DFT results

formula	symmetry	case	method	remark	theoretical band gap [eV]	experiment
tetragonal ordered K₀.₅Na₀.₅CdAs	No. 99	-	HISS+SOC	-	0.7	-
cubic ordered MgS₀.₂₅Se₀.₇₅	No. 221	-1.6% strain applied along the [110] axis	DSH	-	3.0	-
monoclinic ZrS₃	No. 11	+3% strain applied along the [010] axis	HISS+SOC	-	2.5	unstrained ZrS3 (P21/m): band gap = 2.0 eV (roughly, at an unstated temperature)
tetragonal Na₂CdSnSe₄	No. 82	at the lattice parameters of Na₂CdSnS₄	DD-r²SCANH	-	3.2	-
orthorhombic SrO₂	No. 71	-	DFT-PBEsol	-	2.1	-
Er2SbO2	I4/mmm	-	hybrid DFT (HSE06)	-	0.0	-
rhombohedral ordered HgS₀.₈Se₀.₂	No. 160	-	DFT-PBEsol	-	0.0	-
hexagonal ordered Ba₀.₅Sr₀.₅ZrO₃	No. 187	-	N12-SX	-	4.9	-
Pb4STe3	C2/m	-	hybrid DFT (HSE06)	-	1.1	-
rhombohedral ordered HgSe₀.₇₅Te₀.₂₅	No. 160	-	hybrid DFT (HSE06)	-	0.0	-
Ga2PAs	Pmn21	on the lattice of In2PAs	MS-B86bl	doubtful: the cell isn't fully relaxed	0.0	unstrained Ga2PAs (alloy, F-43m): band gap = 2.0 eV (300 K)
NiAs-type CrTe	-	-	optB86b-vdW	-	0.0	band gap = 0 eV (B8_1 (NiAs type), metallic, no gap)
rhombohedral Cs₃K₂AgSb₂	No. 166	-4.5% isotropic strain within the (0001) plane	r²SCAN+SOC	-	1.6	-
hexagonal RuSi₂Al₆	No. 189	at the lattice parameters of RuGa₂Al₆	HSEsol	-	0.0	-
tetradymite-type Bi₂Te₂Se	-	-	PBE0	-	1.2	band gap = 0.3 eV (n-type)
CaPbZr2O6	Imm2	-	hybrid DFT (HSE06)	-	4.4	-
monoclinic Na₂LaBiTe₂S₂	No. 10	-	DFT (r2SCAN)	-	2.0	-
Ca4SSe3	Cmmm	-3.6% biaxial strain in the (001) plane, other dimensions held	DFT (r2SCAN)	-	2.3	-
Lu3AlC	Pm-3m	on the lattice of Sc3AlC	HISS	-	0.0	-
orthorhombic ScCoIr₂B₂	No. 66	-1% isotropic strain within the (010) plane	DFT-PBEsol	-	0.0	-
Zr₂CSn MAX phase	-	-	MS1	-	0.0	-
monoclinic As₂Te₂Se	No. 11	-	hybrid DFT (HSE06)	-	0.0	As2Te2Se (amorphous): optical gap = 0.83 eV (298 K, glass; edge at 15% transmission, 0.178 cm thick (absorption about 8 cm-1), optical transmission)
hexagonal ScTiSnN	No. 187	-	HISS	-	0.0	-
monoclinic CsRb₂InBr₄	No. 10	+3.6% strain along [010], no Poisson relaxation	hybrid DFT (HSE06)	-	4.0	-